Computed values

K2Te in Fm-3m, on the r2SCAN+rVV10 structure by HSE06 → computed bandgap energy 2.97 eV
rock-salt IK by optB86b-vdW → νTO(Γ) 107 cm-1 [expt.: zone-centre TO phonon 101 cm⁻¹ (rock-salt, single crystal, from assignment of second-order Raman spectra)]
orthorhombic Se2Si by vdW-DF-cx → a-axis length 6.016 angstrom, unit cell dimension b 9.262 angstrom, unit-cell edge length c 5.872 angstrom [expt.: a = 5.998, b = 9.669, c = 5.851 Å (diffraction, on the paper's own axes)]
bcc Cr by PBEsol → longitudinal sound speed 7.74 km s⁻¹, transverse speed of sound 4.18 km s⁻¹, T_Debye 617 K [expt.: longitudinal speed of sound 6.61 km/s, transverse speed of sound 4.03 km/s (polycrystal, 293 K), Debye temperature 630 K (low-temperature value)]
orthorhombic perovskite F3MnNa by revTPSS → shear modulus (isotropic average) 25.5 GPa, Young's modulus of a randomly oriented polycrystal 67.1 GPa, Poisson's ratio of a randomly oriented polycrystal 0.314, single-crystal elastic constant C11 110 GPa, single-crystal elastic constant C12 39.5 GPa, single-crystal elastic constant C13 49.1 GPa
InNaTe2 in I4/mcm by PBE0 → formation energy per atom -0.73 eV atom⁻¹
L12 Au3Pd in Pm-3m by PBE0 → formation energy per atom -0.10 eV atom⁻¹ [expt.: Au3Pd (alloy, Fm-3m): formation enthalpy -32 kJ/mol (298 K, direct reaction calorimetry)]
cubic SrF2 in Fm-3m by r2SCAN+D3 → computed minimum vertical gap between the valence and conduction bands 7.75 eV
Cs2CdSn3Se8 in P212121 by r2SCAN+D3 → formation energy per atom -0.79 eV atom⁻¹
KTaO3 in Pm-3m by r²SCAN → mean atomic volume 12.7 Å^3/atom [expt.: volume 12.69 Å³/atom (298 K, diffraction)]
rock-salt BaSe in Fm-3m by PET-OMat, Reuss's bound at 300 K, on a structure that the potential relaxed and DFT didn't → K0 33 GPa [expt.: bulk modulus 43 GPa (high-pressure x-ray diffraction)]
CCuNS in Pbca by r²SCAN → formation energy per atom 0.14 eV atom⁻¹
clinopyroxene CaFeO6Si2 by MS2 → a-axis length 9.692 angstrom, unit cell dimension b 8.789 angstrom, unit-cell edge length c 5.196 angstrom, β 106.25 deg [expt.: a = 9.843, b = 9.007, c = 5.24 Å (1.4 K, powder neutron diffraction, on the paper's own axes)]
rutile-type F2Zn by PBE0 (remark: the highest of several in any direction) → LO phonon frequency at Γ 495 cm-1
hexagonal Na3Sb in P63/mmc by vdW-DF-cx → a-axis length 5.361 angstrom, unit-cell edge length c 9.535 angstrom [expt.: a = 5.355, c = 9.496 Å (Na3As type)]
Ag4O7V2 in Pbca by B3LYP (remark: it relaxed far from the starting structure) → computed minimum vertical gap between the valence and conduction bands 3.43 eV
BO2Rb in R-3c by PBE0 → mean atomic volume 16.6 Å^3/atom [expt.: volume 16.12 Å³/atom (293 K, diffraction)]
AgLaSb2 in P4/nmm by revPBE → a-axis length 4.459 angstrom, unit-cell edge length c 11.073 angstrom [expt.: a = 4.39, c = 10.84 Å (tetragonal high-temperature phase)]
BaGd2CuO5 in Pnma by B3LYP → computed minimum vertical gap between the valence and conduction bands 3.67 eV
beta-F2Pb by r2SCAN0 → K0 79 GPa [expt.: bulk modulus 61.07 GPa (fluorite, single crystal, from stiffness constants)]
spinel CuRh2S4 in Fd-3m by RPBE → formation energy per atom -0.37 eV atom⁻¹
natisite-type GeLi2O5Ti, r²SCAN-relaxed geometry by r2SCAN with independent particles and r2SCAN's gap, at long wavelengths → refr. index 1.93, n_max − n_min 0.0928
spinel Ga2O4Zn by r2SCAN+rVV10 → single-crystal elastic constant C33 276 GPa, single-crystal elastic constant C44 119 GPa, single-crystal elastic constant C66 119 GPa
wurtzite InN by PBE0 → single-crystal elastic constant C33 239 GPa, single-crystal elastic constant C44 55.7 GPa, single-crystal elastic constant C66 62.2 GPa [expt.: InN (P63mc): C33 265 GPa (film, grazing-incidence inelastic x-ray scattering), C44 55 GPa (film, grazing-incidence inelastic x-ray scattering), C66 58 GPa (film, grazing-incidence inelastic x-ray scattering)]